Simulation summary

MgSnF6 [R-3] | HSE06 | computed band gap: 7.50 eV
Y2O3 [R-3c] | HSE06 | computed band gap: 6.05 eV; vs observed: Y2O3 (Ia-3): band gap = 5.6 eV (approximate value)
monoclinic B$_{5}$C$_{6}$N$_{5}$ [Cm] | HSE06 with spin-orbit coupling | computed band gap: 1.31 eV
orthorhombic Ni$_{4}$CuGa$_{3}$ [Cmmm] | r2SCAN | computed band gap: 0.00 eV
CuNbF8 [P-1] | HSE06 | computed band gap: 2.92 eV
tetragonal BeAl$_{2}$SiAs$_{4}$ [I-4] | DD-r2SCANH with spin-orbit coupling | computed band gap: 1.90 eV
hexagonal YInTe$_{2}$ [P6$_{3}$/mmc] | r2SCAN+rVV10 | computed band gap: 0.27 eV
cubic CaHg$_{2}$In [Fm-3m] | r2SCAN+rVV10 | computed band gap: 0.00 eV
monoclinic (COS)$_{2}$(CO$_{2}$)$_{9}$ [Pc] | r2SCAN+rVV10 | computed band gap: 4.57 eV
Gd2IrTe [Cmcm] | r2SCAN+rVV10 | computed band gap: 0.00 eV
monoclinic CdGa$_{2}$S$_{4}$ [C2] | HSEsol | computed band gap: 2.92 eV; vs observed: CdGa2S4 (defect chalcopyrite, I-4): band gap = 3.44 eV (298 K)
smirnite (Bi$_{2}$O$_{2}$(TeO$_{3}$)) | HSE06 | computed band gap: 3.14 eV; vs observed: band gap = 3.21 eV
tetragonal ZnHfTa$_{2}$O$_{8}$ [P-42$_{1}$m] | HSE06 | computed band gap: 4.60 eV
monoclinic Ba$_{2}$AsF [P2$_{1}$/c] | HSE06+D3 | computed band gap: 1.94 eV
rhombohedral TiVW$_{2}$C$_{4}$ [R-3m] | r2SCAN | computed band gap: 0.00 eV
orthorhombic K$_{6}$Ir$_{2}$O$_{9}$ [Pmmn] | r2SCANh | computed band gap: 1.54 eV
monoclinic CaLu$_{2}$ZrTe$_{6}$ [C2/m] | HSE06 with spin-orbit coupling | computed band gap: 0.82 eV
triclinic K$_{14}$Ni$_{8}$Sn$_{9}$O$_{32}$ [P1] | r2SCAN+U | computed band gap: 2.80 eV
tetragonal AuAl$_{7}$F$_{24}$ [I4/m] | r2SCAN0 | computed band gap: 3.68 eV
chalcopyrite BeSnP$_{2}$ | an optimally tuned hybrid with spin-orbit coupling | computed band gap: 1.63 eV
pyrite-type ZnSe$_{2}$ | r2SCAN+rVV10 | computed band gap: 1.12 eV
triclinic Si$_{6}$O$_{5}$(PO$_{4}$)$_{5}$ [P1] | HSE06 | computed band gap: 0.93 eV
monoclinic NaCaSbO$_{4}$ [P2$_{1}$/c] | HSE06 | computed band gap: 4.60 eV
NaMg2GaTe4 [Pmn21] | QSGW | computed band gap: 3.91 eV
triclinic Ga$_{7}$TcSi$_{8}$O$_{28}$ [P1] | PBE0 | computed band gap: 4.03 eV
La8SiTe7 [Fm-3m] | r2SCAN+rVV10 | computed band gap: 0.00 eV
monoclinic Au$_{2}$TiWO$_{6}$ [C2] | r2SCAN+U | computed band gap: 0.65 eV
cubic AcN [Fm-3m] | HSE06 | computed band gap: 0.51 eV
monoclinic FeIrP$_{6}$ [C2/m] | HSE06 | computed band gap: 0.00 eV
Mg2Sn3O8 [P4332] | HSE06 | computed band gap: 4.29 eV
TiVCo2SnBi [P-4m2] | r2SCAN | computed band gap: 0.71 eV
monoclinic Cr$_{2}$Te$_{4}$O$_{11}$ [P2$_{1}$/c] | HSE06 | computed band gap: 3.67 eV